Computed values

Measurements on NbMn2 (P63/mmc) find a formation enthalpy of -45.2 kJ/mol (at 298 K, by drop calorimetry). We ran r²SCAN+D4 on C14 NbMn2 and found that its formation enthalpy is -0.06 eV per atom.

When Na2W2O7 (Cmce) is measured, the formation enthalpy is -574.8 kcal/mol (298 K). We ran r²SCAN+rVV10, corrected for spin-orbit coupling on Na2W2O7 (space group Cmce) and found that its formation enthalpy is -2.34 eV per atom.

We ran HSE06, corrected for spin-orbit coupling on CdSb-type zinc monoantimonide and found that its computed lowest direct bandgap is 0.93 eV.

When inyoite (CaB3O3(OH)5·4H2O) is calculated with LDA, the B_0 is 47 GPa.

In the lab, Zr2Co (I4/mcm) shows a volume of 18.62 Å³/atom (diffraction). We ran r²SCANh on tetragonal Zr2Co (space group I4/mcm) and found that its volume per atom is 19.1 A^3/atom.

Measurements on Li2In2GeSe6 (Cc) find a volume of 25.68 Å³/atom (296 K, diffraction). When monoclinic Li2In2GeSe6 (space group Cc) is calculated with LDA, the volume per atom is 24.3 A^3/atom.

In the lab, CuMnO2 (C2/m) shows a bulk modulus of 116 GPa (monoclinic distorted delafossite, powder, synchrotron XRD in diamond anvil cell). When monoclinic CuMnO2 is calculated with r²SCAN0, Reuss's bound, as under hydrostatic pressure, the B_0 is 120 GPa.

We ran PBE+D3 on monoclinic KEuGeS4 (space group P21) and found that its lattice constant a is 6.618 Å, its unit-cell parameter b is 6.485 Å, its cell length c is 8.631 Å and its β is 108.24 °.

In the lab, CaCO3 (R-3c) shows a volume of 12.29 Å³/atom (298 K, diffraction). When calcite calcium carbonate (space group R-3c) is calculated with BEEF-vdW, the volume per atom is 12.9 A^3/atom.

In the lab, RbTiO(PO4) (Pna21) shows an optical gap of 3.44 eV (along a, polarized transmission). When RbTiO(PO4) (space group Pna21) is calculated with B3LYP, the computed VBM–CBM gap is 5.10 eV.

In experiments on Ba3Ho2P4S16 (Pbcn), the volume is 24.58 Å³/atom (293 K, diffraction). When orthorhombic Ba3Ho2P4S16 (space group Pbcn) is calculated with rVV10, the volume per atom is 25.1 A^3/atom.

When rhombohedral calcium subnitride (space group R-3m) is calculated with r²SCAN, the G_iso is 15.8 GPa, the isotropic Young's modulus is 41.5 GPa, the ν_iso is 0.310, the second-order elastic constant C11 is 107 GPa, the second-order elastic constant C12 is 29.4 GPa and the second-order elastic constant C13 is 5.3 GPa.